Q: What does r2SCAN meta-GGA give for ordered In0.75Ga0.25P in P-43m?
A: The volume is 24.3 Å3/atom.

Q: What does r²SCAN+rVV10 give for TlAuI4 in C2/c?
A: The volume is 38.1 Å3/atom.

Task: estimate the r²SCAN+U result for AgPdVO4 in Fdd2.
Answer: volume 12.9 Å3/atom

Task: estimate the r²SCAN+D4 result for HfTaTeI7 in P-1.
Answer: volume 39.5 Å3/atom

Task: estimate the r²SCAN+rVV10 result for IrTe6Br3 in R-3c.
Answer: volume 31.0 Å3/atom

Task: estimate the vdW-DF3-opt2 result for AgAuBr2Cl2 in C2/c.
Answer: volume 25.7 Å3/atom

Task: estimate the r2SCAN meta-GGA result for ZrOsSi in Pnma.
Answer: volume 16.2 Å3/atom

Q: What does r2SCAN meta-GGA give for TmCu2Ge2 in I4/mmm?
A: The volume is 16.3 Å3/atom.
As measured, TmCu2Ge2 (I4/mmm) has a volume of 16.46 Å³/atom (diffraction).

Q: What does r²SCAN+U give for ZnMnTi2O6 in R3?
A: The volume is 10.6 Å3/atom.

Task: estimate the r2SCAN meta-GGA result for Rb2CuBr6 in C2/c.
Answer: volume 38.0 Å3/atom

Task: estimate the r2SCAN meta-GGA result for Li2SrCaF6 in P21/m.
Answer: volume 11.4 Å3/atom

Q: What does r2SCAN meta-GGA give for Li2ZnO2 in P21/c?
A: The volume is 9.3 Å3/atom.